Calculated properties

In the lab, V2O5 (alpha, orthorhombic layered, Pmmn) shows a = 11.512, b = 4.371, c = 3.564 Å (Pmnm setting, X-ray diffraction, on the paper's own axes). In the lab, unstrained V2O5 (Pmmn) shows a density of 3.4 g/cm³ (given as relative density). Calculations on α-vanadium pentoxide (+3% biaxial strain in the (100) plane) with DFT (r2SCAN) yield a lattice parameter along the a axis of 3.475 Å, a b of 11.86 Å, a density of 3.250 g cm⁻³, a mean NN distance of 1.684 Å, a distance from vanadium to the furthest atom in its first coordination sphere of 2.097 Å and an ε_⊥ (normal to the (100) plane) of -1.866 %.
Calculations on SnInCu2Pt2 [I4mm] with DFT (PBEsol) (remark: without LO-TO splitting) yield a highest Γ-point phonon frequency of 211 cm-1.
Calculations on YAgS2 [I4_1/amd] with r2SCAN+D3(BJ) yield a cell volume per atom of 21 Å³/atom.
Calculations on MnCuYGe2 [I-4m2] (+1.5% uniaxial strain along [110], other dimensions held) with DFT (r2SCAN) yield a magnetic moment per atom of 0.7 μB per atom.
Calculations on TaNaN2 [R-3m] with HSE06@PBE yield a calculated band gap of 2.3 eV.
Calculations on W5V3 [Im-3m] (+1.5% biaxial strain in the (110) plane) with DFT (r2SCAN) (remark: without LO-TO splitting) yield a highest Γ-point phonon frequency of 301 cm-1.
With DFT (PBEsol), we obtain for Cu3Pt2 [R-3m] a lattice parameter along the a axis of 2.677 Å, a c-axis length of 31.57 Å, a density of 14.77 g cm⁻³ and a mean NN distance of 2.577 Å.
Calculations on Rb3Sc3TeSe5 [Cm] with PET-MAD-S 1.6 (machine-learned potential) yield a G_Hill of 26.16 GPa, a Hill-averaged Young's modulus of 64.49 GPa, a highest phonon frequency at q = 0 for the cell used in the calculation of 274.5 cm-1, a ΔH_mix relative to RbScTe2 (R-3m) and RbScSe2 (R-3m) of 8.959 meV atom⁻¹, a Poisson's ratio (Voigt–Reuss–Hill average) of 0.233 and a longitudinal acoustic velocity (polycrystalline average) of 4.127 km s⁻¹.
Calculations on CuV2O6 [P-1] with MACE-MPA-0+D3(BJ) (machine-learned potential) (remark: without LO-TO splitting) yield a highest Γ-point phonon frequency of 841 cm-1.
Calculations on PbSnSi [P-3m1] (on the lattice of SnGeSi) with DFT (PBEsol) yield a density of electronic states g(E) within roughly 0.2 eV on either side of the Fermi level of 0.403 states/eV per atom.
With DFT (PBEsol), we obtain for Ca2SrAs2 [P-3m1] an electron effective mass of 0.66 m_e.
Calculations on Al2In3As3Sb2 [R3m] with TASK yield a calculated direct band gap of 0.372 eV.
Calculations on LaSb2O4I [P4/mmm] with AM05 yield a softest optical mode frequency at q = 0 (negative if unstable) of 46.90 cm-1.
With DFT (PBEsol), we obtain for FePb [Cmmm] a density of electronic states g(E) within roughly 0.4 eV on either side of the Fermi level of 0.818 states/eV per atom, a spin polarization near the Fermi level of -27.35 %, a highest phonon frequency at q = 0 for the cell used in the calculation of 233.5 cm-1 and a highest spin magnetic moment among all atomic sites of 2.314 Bohr magnetons.
With DFT-LDA, we obtain for GaInSTe [P-3m1] a softest optical mode frequency at q = 0 (negative if unstable) of 21.34 cm-1.
Calculations on Na2CaS2 [P-3m1] with r2SCAN+rVV10 yield a cell volume per atom of 22 Å³/atom.
Calculations on Sn4GaZnCo6 [P6/mmm] with DFT (r2SCAN) yield a density of electronic states g(E) within roughly 0.4 eV on either side of the Fermi level of 0.563 states/eV per atom, a spin polarization near the Fermi level of -43.87 % and a highest spin magnetic moment among all atomic sites of 1.602 Bohr magnetons.
Calculations on Sr2Li2PSb [P-6m2] with DFT (PBEsol) yield a cell volume per atom of 24 Å³/atom.
Calculations on ScLaLi2Te4 [P2/m] with DFT (PBEsol) yield a cell volume per atom of 28 Å³/atom.
Calculations on Sc6ZnHg2Al3 [Cmmm] with DFT-LDA yield a density of electronic states g(E) within roughly 0.4 eV on either side of the Fermi level of 0.723 states/eV per atom.
With DFT (PBEsol), we obtain for NiMnTaTi [F-43m] (-1% biaxial strain in the (001) plane) (remark: without LO-TO splitting) a highest Γ-point phonon frequency of 265 cm-1.
Calculations on Zn3MgS3Se [Amm2] with DFT (PBEsol) yield a mean electronic dielectric constant ε_∞ of 5.863 and a directionally averaged long-wavelength refractive index of 2.421.
Calculations on Sn2Si5Ge [Pm] with DFT (r2SCAN) yield a highest phonon frequency at q = 0 for the cell used in the calculation of 460.8 cm-1 and a ΔH_mix relative to SnGe3 (R3m) and SnSi3 (R3m) of 8.929 meV atom⁻¹.
With HSE06+D3(BJ), we obtain for SnMgS3 [R-3] a calculated direct band gap of 2.737 eV and a hole effective mass (harmonic mean over directions) of 0.752 m_e.